First-principles data

In experiments on Mg2Si (Fm-3m), the formation enthalpy is -67 kJ/mol. We ran r2SCAN on Mg2Si (Fm-3m) and found that its formation energy is -0.2 eV atom⁻¹.
We ran r²SCANh on the cadmium beryllium tin oxide Cd7Be8SnO16 (I-4) (NSP calculation) and found that its formation energy is -2.0 eV atom⁻¹.
We ran r²SCAN0 on the calcium magnesium zirconium oxide Ca23MgZr4O32 (Cmmm) and found that its formation energy is -3.3 eV atom⁻¹.
We ran r2SCAN on the hafnium molybdenum nitride HfMoN2 (Pnma) and found that its formation energy is -1.3 eV atom⁻¹.
When TlCdN3O6 (R3) is calculated with r²SCAN+rVV10, the formation energy is -0.5 eV atom⁻¹.
In experiments on SnO (P4/nmm), the formation enthalpy is -69.8 kcal/mol (298 K). When alpha-tin monoxide is calculated with HSE06, the formation energy is -1.2 eV atom⁻¹.
We ran r2SCAN on Mg2Sc3TiS8 (R-3m) and found that its formation energy is -1.9 eV atom⁻¹.
In the lab, BaTiO3 (P4mm) shows a formation enthalpy of -1659.8 kJ/mol, or -3.4405 eV/atom (298 K). We ran r2SCAN on cubic barium titanate (Pm-3m) and found that its formation energy is -3.4 eV atom⁻¹.
When Ca2Au2Bi (P4/mbm) is calculated with r²SCAN+rVV10, the formation energy is -0.8 eV atom⁻¹.
We ran r2SCAN on the zirconium molybdenum oxide Zr15MoO32 (P1) and found that its formation energy is -3.6 eV atom⁻¹.
We ran r2SCAN on Sr3Ag4Zn4 intermetallic (Immm) and found that its formation energy is -0.2 eV atom⁻¹.
We ran HSE06 on Sn24O47 (Amm2) (no spin) and found that its formation energy is -1.6 eV atom⁻¹.
We ran r²SCANh on Ga3CuAs2Te2 (P-4m2) and found that its formation energy is -0.4 eV atom⁻¹.
We ran HSEsol on Cd7Mg8PbSe8S8 (Cm) and found that its formation energy is -1.1 eV atom⁻¹.
When Nb26Au (Im-3m) (no spin) is calculated with r2SCAN, the formation energy is 0.0 eV atom⁻¹.
We ran r²SCAN+rVV10 on HgCd2S3 (Cc) and found that its formation energy is -0.6 eV atom⁻¹.